First-principles data

r²SCAN predicts that NdZnAsO in P4/nmm has an ε_∞ (r2SCAN) of 8.84.

r²SCAN gives Mg₁₆Al₁₂Sn in I-43m, cubic a formation energy per atom of 0.01 eV/atom.

optB86b-vdW gives Y₃Ge₂ in P4/mbm, tetragonal a ρ of 5.70 g/cm^3, an energy relative to the most stable decomposition products of 60 meV per atom and a N(E_F) of 0.92 per eV per atom.

r2SCAN+rVV10 predicts that InSn₂Te₃ in P-3m1, trigonal has a ρ of 6.59 g/cm^3, an energy relative to the most stable decomposition products of 28 meV per atom, an atomisation energy per atom of 3.16 eV/atom and a N(E_F) of 0.336 per eV per atom.

r2SCAN+rVV10 predicts that double perovskite Cs₂AgAsCl₆ in Fm-3m, cubic has a computed band gap E_g of 1.42 eV.

r²SCAN predicts that LiScO₂ in I4₁/amd, tetragonal has an ε_∞ (r2SCAN) of 3.94.

r²SCAN gives TiVN in P4/nmm, tetragonal a G-modulus of 140 GPa and a modulus of elasticity of 351 GPa.

r2SCAN+U predicts that a Mg₂Ti₃O₈(10-12) slab in P6₃mc, hexagonal has a specific surface energy of 1.24 J/m^2.

r2SCAN+rVV10 gives an In₂SnS(110) slab in I-42d, tetragonal an E_vac − E_VBM of 4.77 eV.

GGA-PBEsol gives MnNi₄ in I4/m, tetragonal a mean spin polarization of the phonon-limited electrical conductivity of 89 %, a phonon-limited current spin polarization P, maximized over direction of 91 %, an abs(mean current spin polarization), e–ph scattering only of 89 % and a ρ_el-ph (T = 300 K, lowest-resistivity direction) of 6.62 micro-ohm cm.

r2SCAN with the coupling to phonons predicts that Ti₈C₂N₃ in C2/m, monoclinic has a r2SCAN Sommerfeld coefficient of 21.27 mJ/(mol K²).

r²SCAN predicts that an Al₆C₃N₂(0001) slab in R-3m, rhombohedral has an E_vac − E_VBM of 4.82 eV.

r²SCAN predicts that LiZnInF6 in P321 has a formation energy per atom of -2.80 eV/atom.

r²SCAN gives GdHfB₄ in P6/mmm, hexagonal a formation energy per atom of -0.82 eV/atom.

r²SCAN predicts that CuMg2GaTe4 in I-42m has a G-modulus of 18 GPa and a modulus of elasticity of 48 GPa.

r²SCAN predicts that RaNb₈O₁₄ in Pbam, orthorhombic has a r2SCAN-BTE κ_l ∥ a at 300 K of 5.23 W/(m K), a κ_L along b at 300 K (r2SCAN, phonon BTE) of 5.76 W/(m K), a κ_ph ∥ c (300 K, BTE, r2SCAN) of 7.30 W/(m K), a Λ_50 at 300 K (phonon BTE, r2SCAN) of 69.7 nm, a lattice contribution to the thermal conductivity at 300 K (directional average, single isotope per element, r2SCAN + BTE) of 6.13 W/(m K) and a four-phonon scattering rate of heat-carrying phonons normalized to their total rate at 300 K (Boltzmann equation, r2SCAN functional) of 3.1 %.

r2SCAN, Reuss's bound at 300 K gives Y₅ZrN₆ in C2/m, monoclinic a r2SCAN Reuss-averaged bulk modulus at 300 K of 177.4 GPa.

r2SCANh predicts that ZnGaAsS in R3m, rhombohedral (remark: without LO-TO splitting) has a top zone-centre optical mode of 314 cm^-1.

r²SCAN predicts that Ca₅Si₂N₆ in C2/m, monoclinic has a volume of 14.1 Å3/atom. Experimentally, it has a volume of 14.34 Å³/atom (293 K, diffraction).

r2SCAN, from the Fermi surface predicts that SrCu2Sb2 in P4/nmm has an average plasma frequency of 4.71 eV.

r2SCAN+U predicts that orthorhombic Ni₃(AsO₄)₂ has a r2SCAN+U BTE phonon MFP at 50% thermal conductivity accumulation at 300 K of 80.4 nm, a r2SCAN+U BTE 4ph share of heat-carrying phonon scattering at T = 300 K of 2.7 % and a r2SCAN+U isotope effect P = κ_pure/κ_nat − 1 on the lattice thermal conductivity at 300 K of 1.0 %.

r²SCAN predicts that a V₂B(112) slab in I4/m, tetragonal has an E_vac − E_F of 3.31 eV.

r2SCAN+rVV10 gives CuBeGaSe₃ in I-42d, tetragonal a bulk modulus K of 76 GPa.

r²SCAN predicts that Zr₃SnO in Cmcm, orthorhombic has a G-modulus of 54 GPa and a modulus of elasticity of 144 GPa.

r2SCAN+rVV10 predicts that LiY3Te4 in I4/mmm has a plasma energy (minimum over polarisation directions) of 2.72 eV, a median-to-maximum ratio of the plasma frequencies along the three principal axes of 1, a solar absorptance of a flat surface of 62 %, a daylight transmittance at a film thickness of 10 nm of 80 %, a quasi-static Q_LSPR (−ε_1/ε_2) at 633 nm of 0.00 and a 633 nm reflectivity of 12 %.

r2SCAN+rVV10 gives a wurtzite MgTe(11-20) slab in P6₃mc, hexagonal a specific surface energy of 0.44 J/m^2.

r²SCAN gives CaLaAlO4 in Cmcm a ρ of 5.30 g/cm^3, an energy relative to the most stable decomposition products of 35 meV per atom and an atomisation energy per atom of 6.46 eV/atom.

G0W0 from r2SCAN, with spin-orbit coupling where it matters, averaged at 300 K, over all directions predicts that BaCaZr2O6 in Imm2 has a ⟨m_e*⟩ (G₀W₀) of 0.848 m_e.

r²SCAN gives LaScGe₂O₇ in C2, monoclinic a net magnetic moment μ of 0.00 Bohr magnetons per atom.

r²SCAN predicts that Y₄N₃ in R-3m, rhombohedral has a ρ of 5.43 g/cm^3, an energy relative to the most stable decomposition products of 20 meV per atom, an atomisation energy per atom of 6.07 eV/atom and a N(E_F) of 0.23 per eV per atom.

DD-RSH-CAM predicts that MgAl₂O₄ in Imma, orthorhombic has a computed band gap E_g of 8.73 eV.

r²SCAN predicts that Bi3AsSe3 in R3m has a G-modulus of 18 GPa and a modulus of elasticity of 45 GPa.